DFT results

| Crystal | Space group | Case | Functional | Remark | Result | lab value |
|---|---|---|---|---|---|---|
| Al<sub>3</sub>Fe<sub>4</sub> | I4/mmm | - | r2SCAN | - | cell volume per atom 12.7 Å3/atom | - |
| Bi<sub>4</sub>Ba<sub>3</sub>Li<sub>4</sub> | Immm | (121) face | r2SCAN | - | workfunction 3.53 eV | - |
| Y2Zn3 | Immm | - | r2SCAN | - | r.m.s. velocity on the Fermi surface 4.27 10⁵ m/s; Drude plasma frequency for E ∥ a 2.95 eV; plasma energy along the b direction 4.00 eV; unscreened plasma frequency along c 5.20 eV | - |
| ullmannite-type IrBiS | - | - | r2SCAN | - | cell volume per atom 19.7 Å3/atom | - |
| cesium silver bismuth chloride double perovskite | Fm-3m | - | r2SCAN | - | cell volume per atom 31.6 Å3/atom | volume 31.43 Å³/atom (293 K, diffraction) |
| GaZr<sub>3</sub>N | Cmcm | (130) face | r2SCAN | - | surface energy per unit area 1.77 J m⁻² | - |
| Ba<sub>2</sub>CuAs<sub>2</sub>O<sub>8</sub> | C2/m | - | r²SCAN+U | - | shear modulus 22 GPa; Young's modulus of elasticity 58 GPa | - |
| SnMgAsP | I2<sub>1</sub>2<sub>1</sub>2<sub>1</sub> | - | r2SCAN | - | vertical energy gap from the conduction band edge to the next band up 0.53 eV; minimum energy spacing between the highest and second-highest valence bands near the band edge 0.01 eV; m<sub>h</sub>* along the lightest direction 0.56 m₀; effective hole mass m<sub>h</sub>* along the direction of largest mass 0.63 m₀; abs(E<sub>v</sub>↑ − E<sub>v</sub>↓) 0.00 eV; splitting between the top two valence bands at the VBM 0.06 eV | - |
| La3CuO6 | P2/m | - | strained cells' stresses (r²SCAN+U) | - | longitudinal (P-wave) modulus fed into AMSET 199 GPa | - |
| MoPt2-type Pt<sub>2</sub>V | - | - | r2SCAN | - | net magnetic moment μ 0.00 μ_B/atom | - |
| NpNi4Pt | F-43m | - | r2SCAN | - | formation enthalpy -0.33 eV atom⁻¹ | - |
| Ir<sub>2</sub>MgSi<sub>2</sub> | I4/mmm | - | r2SCAN | - | net magnetic moment μ 0.00 μ_B/atom | - |
| V<sub>4</sub>FeCuO<sub>12</sub> | C2 | - | r²SCAN+U | - | bulk modulus 68 GPa | - |
| AgGeSiP3 | Cm | - | r²SCAN+rVV10 | - | cell volume per atom 19.9 Å3/atom | - |
| CoTc<sub>2</sub> | Cmcm | (131) face | r2SCAN | - | workfunction 4.91 eV | - |
| ordered SiTe<sub>0.875</sub>S<sub>0.125</sub> | R3m | - | r²SCAN+rVV10 | - | bulk modulus 41 GPa | - |
| Nd2CdO2Se2 | P42/nmc | - | DD-r²SCANH | 4f levels left out | theoretical bandgap 3.56 eV | - |
| Sc<sub>5</sub>GeS<sub>5</sub> | C2/m | - | r2SCAN | - | cell volume per atom 19.8 Å3/atom | - |
| MgTiVP<sub>3</sub>O<sub>12</sub> | R3c | - | r²SCAN+U | the magnetic order is undecided | largest site-resolved magnetic moment 1.49 Bohr magnetons; μ_0M_s 0.11 T; min(E<sub>non</sub>-FM) − E<sub>FM</sub> 0.0 meV per magnetic atom | - |
| ordered Mg<sub>0.5</sub>Hg<sub>0.5</sub>Se | Pmn2<sub>1</sub> | - | r²SCAN with independent particles and HSE06's gap, where absorption reaches 1 per μm | by direct transitions alone, 0.13 eV above the indirect gap | photon energy at which the absorption coefficient reaches 1 μm⁻¹ 1.43 eV | - |
| TaCaN<sub>2</sub> | R-3m | - | phonons alone in r²SCAN, at 300 K | - | r2SCAN electron mean free path at room temperature 1.9 nm | - |
| B6MgO18Sr6Zr | R-3 | - | HSE06 | - | theoretical min. direct gap 6.17 eV; theoretical energy gap including spin-orbit interaction 6.14 eV | - |
| ScRh6Ge4 | P-6m2 | (11-22) surface | r2SCAN | - | surface energy per unit area 1.79 J m⁻² | - |
| ZnTi<sub>2</sub>B<sub>2</sub> | Cmmm | - | phonons alone in r²SCAN, at 300 K | - | r2SCAN electron mean free path at room temperature 13.1 nm | - |
| yttrium borate | Cmcm | temperature: 300, mass of: Y, mass: 27.0 | Boltzmann equation in the hybrid HSE06, with Y's mass set to 27 | - | coherence fraction κ<sub>C</sub>/κ<sub>L</sub> at room temperature (HSE06 phonon BTE, one element's mass changed) 7.36 %; 4ph share of the total scattering rate of heat-carrying phonons at room temperature (HSE06 phonon BTE, mass substitution on one element) 5.8 %; MFP above which phonons carry half of the heat at room temperature (HSE06 Boltzmann transport, mass of one element altered) 44.2 nm; κ<sub>lat</sub>(300 K) along the a axis from the BTE with HSE06 force constants and mass substitution on one element 7.57 W/m-K; lattice thermal conductivity along the b axis at room temperature from the Boltzmann transport equation in HSE06 with the atomic mass of one element changed 9.19 W/m-K; lattice thermal conductivity along the c axis at room temperature (BTE, HSE06) with the atomic mass of one element altered 12.48 W/m-K | - |
| Sn<sub>2</sub>PtMg | Cmcm | - | r²SCAN, with independent particles | - | imaginary part of the film's refractive index at 193 nm 2.15; thin-film refractive index (n) at λ = 193 nm 1.11 | - |
| thortveitite-type scandium disilicate | - | - | r2SCAN | - | net magnetic moment μ 0.00 μ_B/atom | - |
| Sc<sub>2</sub>Zn<sub>2</sub>O<sub>5</sub> | R3m | - | HSE06 | - | net magnetic moment μ 0.00 μ_B/atom | - |
| aluminate sodalite Al<sub>6</sub>Cd<sub>4</sub>O<sub>12</sub>S | - | - | HSE06 | - | theoretical min. direct gap 4.41 eV; theoretical energy gap including spin-orbit interaction 4.35 eV | - |
| ditantalum nitride | P-31m | - | r2SCAN | - | net magnetic moment μ 0.00 μ_B/atom | - |
| Er<sub>2</sub>S<sub>3</sub>O<sub>12</sub> | Pbcn | (100) face | r2SCAN | 4f levels left out | IP 7.97 eV | - |
| ScHf2N3 | P-3m1 | - | r²SCAN+rVV10 | - | bulk modulus 261 GPa | - |